First-principles data

1. Zn$_{2}$GaGe (space group Pmma, No. 51): DFT-PBEsol lowest optical phonon frequency at Γ (imaginary shown as negative) -41.45 cm^-1
2. Ba$_{2}$Mg$_{2}$PBiO (space group Cm, No. 8): r2SCAN0 calculated smallest direct gap 2.217 eV
3. Cs$_{6}$TaNbSe$_{8}$ (space group P-43m, No. 215), lattice parameters set to Cs$_{6}$TaNbPo$_{8}$ values: DFT-PBEsol onset energy of strong light absorption (abs. coeff. 10/μm) 2.384 eV, reflectivity at 589 nm 19.43 %, RI at 589 nm 2.569, k at 589 nm 0.131, RI at 193 nm 1.311, k at 193 nm 1.099
4. AgCd$_{2}$GaSe$_{4}$ (space group Cm, No. 8), +2% (010) biaxial strain: r2SCANh calculated smallest direct gap 0.538 eV; vs expt.: unstrained AgCd2GaSe4 (Pmn21): band gap 1.7 eV (293 K, optical absorption edge)
5. Sc2Ru4GaSn (space group P4/mmm): DFT-r2SCAN D(E) averaged from about 0.2 eV below to about 0.2 eV above E$_{F}$ 1.035 states/eV per atom
6. PdPtAuZn (space group I4/mmm): r2SCAN+SOC D(E) averaged from about 0.2 eV below to about 0.2 eV above E$_{F}$ 0.341 states/eV per atom
7. Ta$_{6}$NiAl (space group Pm-3, No. 200): DFT-PBEsol E$_{form}$ -0.07 eV/atom
8. GaAlN$_{2}$ (space group Cm, No. 8): DFT-PBEsol effective mass of electrons 0.24 m_0
9. C$_{22}$H$_{14}$N$_{2}$ (space group P2$_{1}$/c, No. 14): DFT (LDA) effective mass of electrons 1.57 m_0
10. Sn$_{4}$Ge$_{2}$STe$_{5}$ (space group P3m1, No. 156): DFT-HSE06 (remark: doubtful: it includes the strain energy of another functional's geometry) E$_{form}$ -0.19 eV/atom
11. LuCu$_{4}$ (space group I4/m, No. 87): DFT-r2SCAN D(E) averaged from about 0.2 eV below to about 0.2 eV above E$_{F}$ 0.307 states/eV per atom, arithmetic mean of the Voigt and Reuss shear moduli 30.72 GPa, E$_{Hill}$ 84.45 GPa, elastic stiffness c11 168.2 GPa, elastic stiffness c12 88.04 GPa, elastic stiffness c13 102.7 GPa
12. RuWO5 (space group Amm2), +0.75% biaxial strain in the (100) plane: PET-OMat-S (machine-learned potential) strain energy per atom 2.191 meV per atom, average in-plane stress (σ$_{xx}$ + σ$_{yy}$)/2 (tensile > 0) 3.311 GPa
13. Rh2Cu3Pt3 (space group C222): DFT-r2SCAN D$_{calc}$ 14.95 g/cc, ⟨d$_{NN}$⟩ 2.653 angstrom, a-axis length 5.372 angstrom, cell length b 7.554 angstrom, lattice parameter c 5.375 angstrom, average nearest-neighbor distance at the 12-coordinate Cu site 2.679 angstrom
14. FePtCu$_{2}$ (space group I-4m2, No. 119): DFT-HSE06 magnetic moment 0.94 μ_B/atom
15. p-chloranil (C$_{6}$Cl$_{4}$O$_{2}$), +1.5% equibiaxial strain in (001), other strain components zero: GAM hole effective mass (harmonic mean over directions) 3.113 m_0
16. C$_{10}$H$_{6}$Ga$_{2}$F$_{4}$N$_{4}$ (space group C2/m, No. 12), -1.5% [001] uniaxial strain: HSE06+D3(BJ) (remark: doubtful) hole effective mass (harmonic mean over directions) 2.105 m_0
17. YTa$_{7}$O$_{19}$ (yttrium heptatantalate) (space group P-6c2, No. 188), +1.5% (0001) biaxial strain: CAM-B3LYP calculated smallest direct gap 7.871 eV
18. thortveitite-type scandium pyrosilicate, under an applied pressure of 3 GPa: vdW-DF-cx effective mass of electrons 1.99 m_0
19. CoPt$_{4}$Ni$_{2}$Cu (space group P4mm, No. 99): DFT-r2SCAN V/N 13.3 Å³/atom
20. O1-NiO2 (space group P-3m1): PET-OMAD-S+D3(BJ) (machine-learned potential) V/N 9.8 Å³/atom
21. ZrGa3 (space group I4/mmm): DFT (LDA) calculated bandgap energy 0.00 eV
22. InGa$_{4}$P$_{2}$As$_{3}$ (space group Imm2, No. 44), -3% [010] uniaxial strain: GFN1-xTB (tight binding) V/N 23.3 Å³/atom
23. Y$_{6}$CdIn$_{5}$ (space group Cmmm, No. 65): MACE-MPA-0 (machine-learned potential) compression modulus 59 GPa
24. Bi2SO5 (space group P1), at 5 GPa: DFT-r2SCAN effective mass of electrons 0.56 m_0